Calculated properties

[GGA-PBE] Au3CuSn4 (space group P-3m1, No. 164), (0001) plane strained biaxially by -1%: strain perpendicular to the (0001) plane = 0.682 %
[r2SCAN+D3(BJ)] MoW3Se2Te6 (space group Pm, No. 6), (001) plane strained biaxially by -3%: volume per atom = 24 Å3/atom
[MACE-MPA-0 (machine-learned potential)] Li2AlBZrO6 (space group R3m, No. 160): volume per atom = 13 Å3/atom
[GLLB-SC] YGe2SbTe5 (space group P3m1, No. 156), (0001) plane strained biaxially by +0.75%: calculated minimum vertical band gap = 0.891 eV
[PET-OMat-S (machine-learned potential)] Ga3PbCo3Mn (space group R3, No. 146), (0001) plane strained biaxially by -1% (remark: doubtful: it relaxed to a cell whose proportions differ from the given one's by over 8%): strain energy = 1.101 meV per atom, mean in-plane stress (negative in compression) = -1.024 GPa
[rigid-ion Morse (force field)] ordered Ge0.25Si0.75O2 (space group Immm, No. 71), (010) plane strained biaxially by +3% (remark: without LO-TO splitting): highest optical phonon frequency at Γ = 989 cm^-1
[WC] W2Nb2S3Se5 (space group P3m1, No. 156): density of states N(E) averaged over approximately EF ± 0.4 eV = 0.370 states/eV per atom
[PET-OMat-S (machine-learned potential)] rhombohedral BiFeO3 (space group R3c), at 3 GPa: volume per atom = 13 Å3/atom [experiment: BiFeO3 (R3c) at ambient pressure: volume = 12.46 Å³/atom (298 K, diffraction)]
[GGA-PBEsol] neodymium oxybromide (space group Cmme, No. 67), uniaxial [100] strain of +0.75%: maximum local spin moment = 2.832 μB, strain energy = 0.388 meV per atom, uniaxial stress (+ tensile, − compressive) = 0.737 GPa
[r2SCAN+rVV10] AlZr3C2 (space group P63/mmc, No. 194), in the unit cell of Ti3AlC2: density of states N(E) averaged over approximately EF ± 0.4 eV = 0.366 states/eV per atom
[optB88-vdW] TaScB4 (space group Pmmm, No. 47), in the unit cell of ScVB4: density of states N(E) averaged over approximately EF ± 0.2 eV = 0.108 states/eV per atom
[PET-OMat-S (machine-learned potential)] FePdB2 (space group Amm2): min. optical phonon freq. at Γ (imag. as negative) = 154.7 cm^-1
[LDA] Cu2Sc (space group I4/mmm, No. 139), 10 GPa: density of states N(E) averaged over approximately EF ± 0.2 eV = 0.373 states/eV per atom, average electron speed at the Fermi level = 5.107 10⁵ m/s
[GGA-PBEsol] TaLaBa2O6 (space group C2/m, No. 12), (001) plane strained biaxially by -1%: distance from Ta to its farthest first-shell neighbor = 2.003 angstrom, strain perpendicular to the (001) plane = 1.042 %
[HSEsol] ordered In0.75Al0.25N (space group P3m1, No. 156): calculated energy band gap = 1.2 eV
[r²SCAN] Al3As2Sb (space group P3m1, No. 156), (0001) plane strained biaxially by -1%: length of lattice vector a = 4.080 angstrom, lattice constant c = 20.49 angstrom, mass density = 3.964 g cm⁻³, average nearest-neighbour interatomic distance = 2.498 angstrom, minimum distance from Sb to its nearest neighbors = 2.581 angstrom, distance from Sb to its farthest first-shell neighbor = 2.666 angstrom
[GGA-PBE] CrNbN2 (space group P4/mmm) (remark: doubtful: it includes the strain energy of another functional's geometry): ΔEf = -0.7 eV/atom
[GGA-PBE] MoCoAl10 (space group R-3): density of states N(E) averaged over approximately EF ± 0.4 eV = 0.453 states/eV per atom
[PBE+D3(BJ)] 1T-hafnium disulfide: bulk modulus = 41 GPa [experiment: bulk modulus = 31.9 GPa]
[GGA-PBE] CuK2ClBr2 (space group P3m1, No. 156): mass density = 3.224 g cm⁻³, average nearest-neighbour interatomic distance = 2.962 angstrom, length of lattice vector a = 4.303 angstrom, lattice constant c = 10.82 angstrom, mean distance d_avg of the 6 nearest atoms from the K site = 3.232 angstrom
[MACE-MPA-0 (machine-learned potential)] rock-salt VC (space group Fm-3m), at 12 GPa (remark: without LO-TO splitting): highest optical phonon frequency at Γ = 507 cm^-1
[CHGNet 0.3.0 (machine-learned potential)] rutile magnesium fluoride (space group P42/mnm, No. 136), (001) plane strained biaxially by +0.8%: volume per atom = 11 Å3/atom [experiment: unstrained MgF2 (P42/mnm): volume = 10.87 Å³/atom (diffraction)]
[r²SCAN] RbGeI3 (space group Pm-3m): ΔEf = -1.0 eV/atom
[GGA-PBE] GaPt7 (space group Fm-3m) (remark: doubtful: it includes the strain energy of another functional's geometry): ΔEf = -0.2 eV/atom
[rigid-ion Morse (force field)] TiSiO4 (space group I-4): volume per atom = 20 Å3/atom
[r²SCAN] anti-NiAs-type niobium nitride, (0001) plane strained biaxially by -1%: density of states N(E) averaged over approximately EF ± 0.2 eV = 0.166 states/eV per atom, average electron speed at the Fermi level = 4.494 10⁵ m/s, strain energy = 5.004 meV per atom, mean in-plane stress (negative in compression) = -7.927 GPa
[rigid-ion Morse (force field)] infinite-layer CoCaO2 (space group P4/mmm, No. 123), +2% axial strain along [100] at fixed cross-section: strain energy = 3.821 meV per atom, uniaxial stress (+ tensile, − compressive) = 4.836 GPa
[GGA-PBE] AlFeBi2O6 (space group R3, No. 146), (0001) in-plane biaxial strain of +1.5%, no out-of-plane cell relaxation: average nearest-neighbour interatomic distance = 2.009 angstrom, minimum distance from O to its nearest neighbors = 1.907 angstrom, distance from O to its farthest first-shell neighbor = 2.040 angstrom
[GGA-PBE] AlGaInSb3 (space group P3m1, No. 156) (remark: without LO-TO splitting): highest optical phonon frequency at Γ = 302 cm^-1
[PBE+D3(BJ)] Mg2AsBr (space group R3m, No. 160): ΔEf = -0.7 eV/atom
[PBE0] NbCrPbCaO6 (space group F-43m, No. 216), in the unit cell of SrPbCrNbO6: maximum local spin moment = 2.807 μB
[optB88-vdW] CrTaN2 (space group P4/mmm, No. 123): volume per atom = 10 Å3/atom